SCAN+rVV10 gives AlAsSiSe in P3m1 a volume of 24 Å³/atom.
PET-MAD-S 1.6 (machine-learned potential) predicts that Ta3VW4 in Cmmm has a volume of 16 Å³/atom.
PET-MAD-S 1.6 (machine-learned potential) gives ordered CaIn2Si1.5Ge0.5 in Cm a volume of 25 Å³/atom.
r2SCAN meta-GGA predicts that W2CrFe in Fm-3m has a volume of 14 Å³/atom.
DFT (PBEsol) gives Ga3Al3P2Sb4 in P3m1 a volume of 26 Å³/atom.
HSE06 hybrid DFT predicts that FeCo2PtN in P4/mmm has a volume of 12 Å³/atom.
When Pt2Si (I4/mmm) is measured, the volume is 15.49 Å³/atom (diffraction). DFT (PBEsol) predicts that α-Pt2Si has a volume of 15 Å³/atom.
r2SCAN meta-GGA predicts that SrRuFeB2 in I-4m2 has a volume of 16 Å³/atom.
DFT (PBEsol) predicts that Sc2TiS4 in Cmmm has a volume of 18 Å³/atom.
HSE12 gives Au6AgPd in Cmmm a volume of 17 Å³/atom.
PET-OMat-S (machine-learned potential) predicts that Sc2ZrMg in Pmm2 has a volume of 24 Å³/atom.
r2SCAN meta-GGA predicts that Zn2Sn2BiP2As in C2 has a volume of 26 Å³/atom.
Measurements on CuInS2 (I-42d) find a volume of 21.20 Å³/atom (diffraction). r2SCAN meta-GGA predicts that roquesite (CuInS2) has a volume of 21 Å³/atom.
HSE06 hybrid DFT gives Ag2SnTeO6 in R3 a volume of 14 Å³/atom.
r2SCAN+D3(BJ) gives SbN2SeS in C2/m a volume of 24 Å³/atom.
DFT (PBEsol) gives YZr2N3 in I4/mmm (ε_biax = -0.5% in the (001) plane) a volume of 12 Å³/atom.